{"compound": "BeAlB (beryllium aluminum boride)", "space_group": "F-43m, #216", "method": "PBE+D3(BJ)", "near-Fermi-level density of states (DOS, window half-width ≈ 0.2 eV) [states/eV per atom]": 0.032}
{"compound": "CaC2-type yttrium dicarbide", "system": "(100) face, 3.6 Å film", "measured": "bulk YC2 (CaC2 type (C11a), body-centred tetragonal, I4/mmm): band gap = 0 eV (a metal, no gap)", "method": "DFT-r2SCAN", "theoretical energy gap [eV]": 0.0}
{"compound": "ordered PbS0.4Se0.6", "space_group": "C2/m, #12", "system": "(110) face, 16.4 Å film", "method": "DFT (LDA)", "conduction band minimum below the vacuum level [eV]": 3.9}
{"compound": "ZnSiN2", "space_group": "P3m1", "method": "PBE0@PBE", "theoretical energy gap [eV]": 2.8}
{"compound": "Nb2Se3 (niobium selenide)", "space_group": "P2_1/m, #11", "method": "DFT-r2SCAN", "remark": "doubtful: it includes the strain energy of another functional's geometry", "formation energy per atom [eV/atom]": -1.0}
{"compound": "CaBe2As2 (calcium beryllium arsenide)", "space_group": "P-3m1, #164", "system": "(11-20) face, 7.6 Å film", "method": "DFT (LDA)", "valence band maximum below the vacuum level [eV]": 4.3}
{"compound": "ordered Cd0.5Zn0.5Se0.5Te0.5", "space_group": "Cm, #8", "system": "neutral V_Se (next to 3 Cd and 1 Zn), 24-atom cell, from the pure elements", "method": "rev-vdW-DF2", "remark": "doubtful: it includes the strain energy of another functional's geometry", "ΔEf [eV]": 2.3}
{"compound": "TiMo intermetallic", "space_group": "Cmmm, #65", "system": "(100) face, 14.3 Å film", "method": "PBE+rVV10L", "remark": "doubtful: it includes the strain energy of another functional's geometry", "surface energy γ [J m-2]": 2.7}
{"compound": "TaN", "system": "(10-10) film, about 8 Å thick, with Hf for the outermost Ta", "method": "WC", "E_vac − EF [eV]": 3.9}
{"compound": "TiO", "space_group": "P-6m2", "measured": "TiO (phase not stated): formation enthalpy = -124.15 kcal/mol (298 K)", "method": "DFT (LDA)", "remark": "doubtful: it includes the strain energy of another functional's geometry", "formation energy per atom [eV/atom]": -3.0}
{"compound": "ordered Ba0.5Ca0.5Ga4", "space_group": "Cmmm, #65", "method": "DFT (LDA)", "near-Fermi-level density of states (DOS, window half-width ≈ 0.4 eV) [states/eV per atom]": 0.293}
{"compound": "Sc2GaAlN4", "space_group": "Cm", "method": "DFT (LDA)", "formation energy per atom [eV/atom]": -1.6}
{"compound": "SrFeO2 (strontium iron oxide)", "space_group": "P4/mmm, #123", "measured": "a = 3.991, c = 3.475 Å (diffraction)", "method": "DFT-PBEsol", "a [angstrom]": 3.850, "lattice parameter c [angstrom]": 3.474}
{"compound": "NiAl5 intermetallic", "space_group": "C2/m, #12", "system": "under +4.5% of biaxial strain in the (001) plane ({111} on the underlying cubic axes)", "method": "rev-vdW-DF2", "near-Fermi-level density of states (DOS, window half-width ≈ 0.4 eV) [states/eV per atom]": 0.410}
{"compound": "HfSi4C5", "space_group": "I-4, #82", "system": "B_C (next to 4 Si), 1 in 20", "method": "PBE0", "theoretical largest spacing between adjacent energy levels near the Fermi level [eV]": 1.929, "theoretical energy gap between occupied and unoccupied states [eV]": 0.000, "total spin moment per cell [μB]": 1, "max. atomic spin moment ms [μB]": 0.188}
{"compound": "V2CAs MAX phase", "system": "(11-20) face, 6.1 Å film", "method": "DFT-r2SCAN", "surface energy γ [J m-2]": 2.3}